Simulation summary

DFT-PBEsol run on LaPt5 [P6/mmm], (0001) in-plane biaxial strain of +3% finished: lattice constant a = 5.544 Å, lattice constant c = 4.286 Å, density = 16.22 g/cm³, mean distance to the nearest neighbour = 2.762 Å, shortest distance from Pt to its first shell of neighbours = 2.675 Å, longest distance from Pt to its first shell of neighbours = 2.772 Å [experiment: unstrained LaPt5 (P6/mmm): a = 5.39, c = 4.38 Å (quoted from Pearson's handbooks)]
DFT-r2SCAN run on tin nitride [P31c] finished: mean electron effective mass = 0.12 electron masses
PET-MAD-S 1.6 (machine-learned potential) run on Pb2SSe [Amm2] (remark: doubtful: it includes the strain energy of another functional's geometry) finished: formation energy = -0.65 eV per atom
HSE06@PBE run on glaserite-type K3NaSe2O8 [P-3m1], uniaxially strained by -1.5% along [1-100] finished: calculated band gap = 5.98 eV